{"compound": "2H-GaSb", "system": "(0001) biaxial strain, ε = +1%", "method": "DFT (PBEsol)", "unit-cell parameter a [angstrom]": 4.351, "unit-cell edge length c [angstrom]": 7.071, "mass density [g/cm3]": 5.487, "nearest-neighbor distance averaged over all atoms [angstrom]": 2.659, "shortest Ga nearest-neighbour distance [angstrom]": 2.659, "longest Ga bond length in the first coordination shell [angstrom]": 2.660, "observed": "unstrained GaSb (F-43m): density = 5.6 g/cm³"}
{"compound": "rhombohedral TaGaCs₄Cl₁₂", "space_group": "R3̄m, rhombohedral", "method": "SevenNet-0 (machine-learned potential)", "atomic volume [Å³/atom]": 35.3}
{"compound": "trigonal ZnCdCaSb₂", "space_group": "P3m1, trigonal", "system": "(0001) biaxial strain, ε = -1%", "method": "DFT (PBE)", "electronic DOS in a window of about ±0.2 eV centered on the Fermi energy [states/eV per atom]": 0.023, "E_strain [meV per atom]": 1.464, "mean biaxial stress (tension positive) [GPa]": -0.871}
{"compound": "orthorhombic H", "space_group": "Cmmm, orthorhombic", "method": "GW (G₀W₀@LDA)", "calculated smallest direct gap [eV]": 14.71, "observed": "H2 (solid, P63/mmc): band gap = 15.0 eV (solid molecular hydrogen)"}
{"compound": "vacancy-ordered double perovskite SnCs₂I₆", "system": "(001) biaxial strain, ε = -1%", "method": "WC", "atomic volume [Å³/atom]": 40.6, "observed": "unstrained SnCs2I6 (Fm-3m): volume = 43.67 Å³/atom (293 K, diffraction)"}
{"compound": "orthorhombic CuAuLa₂Se₄", "space_group": "Pma2, orthorhombic", "method": "DFT (PBEsol)", "remark": "doubtful: the differences between the cells may be largely numerical noise or rounding", "electron effective mass m* [m_0]": 0.43}
{"compound": "orthorhombic NaOH", "space_group": "Pbcm, orthorhombic", "method": "r2SCAN+D4", "atomic volume [Å³/atom]": 9.3, "observed": "NaOH (P21/m): volume = 10.98 Å³/atom (diffraction)"}
{"compound": "anatase-type ZrO2", "space_group": "I41/amd", "system": "-2.25% uniaxial strain along [001], other dimensions held", "method": "rigid-ion Morse (force field)", "E_strain [meV per atom]": 5.169, "uniaxial stress σ (positive in tension) [GPa]": -5.194}